First-principles data

Ta5Ge3 [I4/mcm] by revPBE+D3 → atomic volume 16.1 Å^3/atom
orthorhombic barium zinc fluoride (BaZnF₄) [Cmc2₁, orthorhombic] by r2SCANh → formation energy from the elements -3.46 eV atom⁻¹
beta-silver telluride by r2SCAN0 → formation energy from the elements -0.20 eV atom⁻¹ [measured: formation enthalpy -36 kJ/mol (monoclinic, 298 K)]
layered perovskite Sr2RuO4 [I4/mmm] by RPBE → elastic constant C33 193 GPa, elastic constant C44 58.6 GPa, elastic constant C66 51.2 GPa [measured: C33 257.2 GPa (tetragonal layered perovskite, single crystal, 4 K, resonant ultrasound spectroscopy), C44 65.7 GPa (300 K, resonant ultrasound spectroscopy), C66 61.2 GPa (300 K, resonant ultrasound spectroscopy)]
cubic Rh₂Gd [Fd3̄m, cubic] by HSEsol → local spin moment on Gd 7.11 μ_B
orthorhombic europium(III) fluoride by LAK → local spin moment on Eu 5.96 μ_B
delafossite copper gallium oxide by r2SCAN → calculated VBM–CBM gap 1.30 eV [measured: band gap 2.55 eV (powder, optical absorption)]
orthorhombic Sr₂V₃O₁₈Se₅ [Pnma, orthorhombic] by PBE0 → formation energy from the elements -1.79 eV atom⁻¹